Simulation summary

formula, symmetry, functional, remark, result, lab value
GeS (germanium monosulfide), I4_1/acd, HSE, -, calculated direct band gap 1.70 eV, "GeS (Pnma): smallest direct gap 1.6 eV (single crystal, room-temperature absorption)"
Mg2SnSiP4, P1, HSE, -, calculated direct band gap 2.43 eV; calculated Eg^SOC 2.32 eV, -
PbSb2O6-type strontium metaantimonate, P-31m, HSE, -, calculated direct band gap 5.06 eV, -
AlGeTaO6, Pbcn, HSE, -, calculated direct band gap 4.74 eV; calculated Eg^SOC 4.71 eV, -
Cs2Li2ZrS4, P42/mcm, HSE, -, calculated direct band gap 4.11 eV; calculated Eg^SOC 3.95 eV, -
ordered ZnTe0.5Se0.5, I-42d, HSE, -, calculated direct band gap 2.29 eV; calculated Eg^SOC 2.08 eV, "ZnTe0.5Se0.5 (alloy, F-43m): band gap 2.3 eV"
Bi2Mg8Te5, P3m1, HSE, -, calculated direct band gap 1.40 eV; calculated Eg^SOC 0.81 eV, -
TmCu3I3Cl3, C2/m, HSE, 4f levels left out, calculated direct band gap 3.12 eV; calculated Eg^SOC 2.72 eV, -
ZrI2 (zirconium diiodide), P6_3/mmc, rev-vdW-DF2, -, calculated direct band gap 1.01 eV, "ZrI2 (α (β-MoTe2 type), P21/m): band gap 0.1 eV (approximate, electrical)"
Mg9In2N8, C2, HSE, -, calculated direct band gap 1.72 eV, -
Zr2N2Te, C2/c, HSE, -, calculated direct band gap 1.29 eV; calculated Eg^SOC 1.21 eV, -
CsLiBa2TiNb2O10, C2/m, r²SCAN, -, calculated direct band gap 2.62 eV, -
YAgTe2, P-42_1m, r2SCANh, -, calculated direct band gap 1.64 eV; calculated Eg^SOC 1.56 eV; density 6.27 g/cm^3; E_hull (compound itself excluded from the hull) -2 meV per atom, "density 6.45 g/cm³ (tetragonal, AgGdTe2 type, X-ray)"
Ba2SiO4, P63, HSE, -, calculated direct band gap 5.99 eV, -
SrPdF6, R-3, HSE, -, calculated direct band gap 4.56 eV; calculated Eg^SOC 4.48 eV, -
Cu2MoO4, I-4, r²SCAN, -, calculated direct band gap 1.05 eV, -
AgCuAl2O4, R-3m, HSE, -, calculated direct band gap 3.38 eV; calculated Eg^SOC 2.40 eV, -
MgAs2O6, P-31m, HSE, -, calculated direct band gap 5.62 eV; calculated Eg^SOC 5.47 eV; density 5.02 g/cm^3; E_hull (compound itself excluded from the hull) -38 meV per atom, -
Cs3GaNb4W4O24, P1, r2SCAN+U, -, calculated direct band gap 2.02 eV; calculated Eg^SOC 1.92 eV, -
GaAlTe2, Cm, HSE, -, calculated direct band gap 2.10 eV; calculated Eg^SOC 1.95 eV, -
BaTi6O13 (barium hexatitanate), P-1, HSE, -, calculated direct band gap 4.34 eV, -
CaMgTe2, P-3m1, HSE, -, calculated direct band gap 3.16 eV, -
Al3SbTe3, Cm, HSE, -, calculated direct band gap 1.74 eV; calculated Eg^SOC 1.45 eV, -
Na2HfTe3, C2/m, r2SCAN+rVV10, -, calculated direct band gap 1.41 eV, -
spinel Y2CdSe4, Fd-3m, HSE, -, calculated direct band gap 1.48 eV; calculated Eg^SOC 1.33 eV, -
Ca2Sc2O5, Pbam, HSE, -, calculated direct band gap 4.97 eV, -
BeTiN2, P3m1, r2SCANh, -, calculated direct band gap 2.85 eV; density 4.01 g/cm^3; E_hull (compound itself excluded from the hull) 62 meV per atom, -
Tl3Lu3WO12, R3, HSE, -, calculated direct band gap 3.39 eV, -
KNaMgSnSe4, C2/c, HSE, -, calculated direct band gap 1.88 eV, -
Cu2SiTe2Se, Cmc2_1, HSE, -, calculated direct band gap 1.20 eV, -
MgAl2SnO6, R3, HSE, -, calculated direct band gap 5.65 eV; calculated Eg^SOC 5.54 eV, -
K2ZnO2, Ibam, HSE, -, calculated direct band gap 3.82 eV, -